Simulation summary

GW (G₀W₀@LDA) gives trigonal Cd2ZnS2Se [No. 156] (at 3 GPa) a computed band gap of 1.2 eV.
GW (G₀W₀@HSE06) gives trigonal Sb4S3Se2Te [No. 156] (ε = +1.5% along [1-100], all other strain components zero) a computed band gap of 0.7 eV.
HSE06 predicts that orthorhombic NbSiC2 [No. 26] has a computed band gap of 0.0 eV.
optB88-vdW predicts that trigonal Co3Ir [No. 156] has a computed band gap of 0.0 eV.
LDA predicts that rhombohedral MgB2GeO6 [No. 148] (at 2 GPa) has a computed band gap of 4.5 eV.
PBEsol+D3(BJ) predicts that monoclinic CdN3 [No. 14] (at 12 GPa) has a computed band gap of 0.5 eV.
PBEsol gives rhombohedral In4Al3N2P5 [No. 160] (using the In4Al3N2As5 cell parameters) a computed band gap of 0.0 eV.
HSE06 predicts that tetragonal BaSrCl4 [No. 123] (under biaxial strain of +2.4% in the (110) plane, other dimensions fixed) has a computed band gap of 6.2 eV.
PBEsol predicts that monoclinic Cd6S2SeTe3 [No. 8] (biaxially strained by -2% in the (001) plane) has a computed band gap of 0.2 eV.
HSE06 predicts that In4GaN5 [I4/m] (+0.8% uniaxial strain along [100]) has a computed band gap of 1.2 eV. When Ga0.2In0.8N (alloy, P63mc) is measured, the band gap is 0.98 eV (film, 10 K, photoluminescence).
TASK gives SnO [Pmn21] a computed band gap of 2.4 eV. In experiments on SnO (P4/nmm), the band gap is 0.7 eV (indirect, optical absorption).
r²SCAN+rVV10 gives weberite-type La3TaO7 a computed band gap of 3.9 eV. Measurements on it find a band gap of 4.6 eV (orthorhombic weberite).
HSE06 predicts that cubic NbCoCu4 [No. 216] (using the NbIrCu4 cell parameters) has a computed band gap of 0.0 eV.
MS2 predicts that hexagonal AgNiS2 [No. 194] (biaxially strained by +2.25% in the (0001) plane) has a computed band gap of 0.0 eV.
PBEsol predicts that rhombohedral BaIrRh2In4 [No. 166] (biaxially strained by +1.5% in the (11-20) plane) has a computed band gap of 0.0 eV.
HSE06 predicts that tetragonal InBiSb2O8 [No. 82] has a computed band gap of 3.0 eV.
HSE06+D3 predicts that monoclinic Hf2Zr2Se7Te [No. 6] (uniaxial strain ε = -0.75% along [100]) has a computed band gap of 0.4 eV.
GW (G₀W₀@r²SCAN) gives C6H4N2Se [P21/c] (at 1.5 GPa) a computed band gap of 5.4 eV.
r²SCAN+D3(BJ) gives monoclinic ruthenium tetroxide [No. 15] (at 6 GPa) a computed band gap of 2.3 eV.
GLLB-SC predicts that monoclinic Cd2Hg3ZnS6 [No. 8] has a computed band gap of 1.1 eV.
HSE06 gives monoclinic TlAuCdS2 [No. 13] (using the TlAgCdS2 cell parameters) a computed band gap of 1.5 eV.
GW (G₀W₀@r²SCAN) predicts that cubic potassium hexafluoroaluminate [No. 225] has a computed band gap of 10.6 eV.
LDA predicts that HfNbCS [P3m1] has a computed band gap of 0.0 eV.
LDA predicts that HfTiS2Se2 [P-3m1] (-1% biaxial strain in the (0001) plane) has a computed band gap of 0.0 eV.